At the vdW-DF2 level, Cd4As2I3 (#205) shows an average volume per atom of 35.8 Å^3/atom. Experimentally, it has a volume of 30.46 Å³/atom (diffraction).
At the LDA level, Heusler Ni2TiSn shows an average volume per atom of 13.3 Å^3/atom. Measurements on Ni2TiSn (Fm-3m) find a volume of 14.11 Å³/atom (diffraction).
According to r²SCAN, rock-salt zirconium monocarbide (#225) has an average volume per atom of 13.1 Å^3/atom. When it is measured, the volume is 12.98 Å³/atom (298 K, diffraction).
According to PBEsol, cotunnite-type lead dibromide (#62) has an average volume per atom of 29.8 Å^3/atom. Measurements on it find a volume of 30.34 Å³/atom (diffraction).
At the PBEsol level, spinel ZnFe2O4 (Fd-3m) shows an average volume per atom of 9.4 Å^3/atom. Measurements on ZnFe2O4 (Fd-3m) find a volume of 10.74 Å³/atom (diffraction).
At the r²SCAN+D4 level, Fe3Si (triiron silicide) (#225) shows an average volume per atom of 11.0 Å^3/atom. In experiments on it, the volume is 11.24 Å³/atom (diffraction).
According to SCAN, α-magnesium dihydride (#136) has an average volume per atom of 9.9 Å^3/atom. When it is measured, the volume is 10.27 Å³/atom (diffraction).
According to revPBE+D3, LiGdF4 (gadolinium lithium fluoride) (#88) has an average volume per atom of 12.7 Å^3/atom.
According to vdW-DF-cx, titanite (calcium titanosilicate) (#15) has an average volume per atom of 11.5 Å^3/atom. When it is measured, the volume is 11.49 Å³/atom (diffraction).
At the MS2 level, rock-salt LaP (Fm-3m) shows an average volume per atom of 27.5 Å^3/atom. When LaP (Fm-3m) is measured, the volume is 27.34 Å³/atom (diffraction).
According to optB88-vdW, orthorhombic perovskite NGO has an average volume per atom of 11.9 Å^3/atom. Experiment gives it a volume of 11.44 Å³/atom (diffraction).
At the PBEsol level, face-centered cubic strontium shows an average volume per atom of 51.9 Å^3/atom. Experiment gives it a volume of 56.32 Å³/atom (diffraction).
At the PBE level, Sr3Cu2Sc2O5S2 (I4/mmm) shows an average volume per atom of 15.6 Å^3/atom. Experiment gives Sr3Cu2Sc2O5S2 (I4/mmm) a volume of 15.42 Å³/atom (diffraction).
According to revTPSS, hcp dysprosium has an average volume per atom of 30.5 Å^3/atom. In experiments on it, the volume is 31.52 Å³/atom (diffraction).
At the BEEF-vdW level, Li2EuGeS4 (#121) shows an average volume per atom of 21.3 Å^3/atom.
According to MS2, B33 ZrNi (Cmcm) has an average volume per atom of 16.4 Å^3/atom. Experiment gives ZrNi (Cmcm) a volume of 16.65 Å³/atom (diffraction).
At the r²SCAN level, CsPbI2Br (#62) shows an average volume per atom of 46.0 Å^3/atom. Experiment gives CsPbI2Br (P21/m) a volume of 48.16 Å³/atom (295 K, diffraction).
At the PBEsol level, half-Heusler HfPdSn shows an average volume per atom of 20.6 Å^3/atom. In experiments on it, the volume is 20.83 Å³/atom (diffraction).
According to HSEsol, Rb3Nb2AsSe11 (Cc) has an average volume per atom of 29.1 Å^3/atom. When it is measured, the volume is 29.12 Å³/atom (diffraction).
According to PBEsol, at 300 K with vibrations, on the crystal relaxed again in that, NaCl-type terbium mononitride has an average volume per atom of 14.8 Å^3/atom. Measurements on TbN (Fm-3m) find a volume of 15.01 Å³/atom (diffraction).
According to PBE+U, cubic perovskite potassium cobalt trifluoride has an average volume per atom of 14.2 Å^3/atom. Measurements on it find a volume of 13.49 Å³/atom (diffraction).
At the PET-OMat (a learned potential that was trained on PBE), at its own relaxed structure and not DFT's level, ε-Cu3Sn (Cmcm) shows an average volume per atom of 14.5 Å^3/atom. Experiment gives it a volume of 14.29 Å³/atom (293 K, diffraction).
At the B3LYP level, YbFe2O4 (R-3m) shows an average volume per atom of 12.5 Å^3/atom. Experimentally, YbFe2O4 (R-3m) has a volume of 12.33 Å³/atom (diffraction).
According to PBE+D3, CaCu5-type lanthanum pentanickel has an average volume per atom of 13.9 Å^3/atom. Experimentally, it has a volume of 14.42 Å³/atom (diffraction).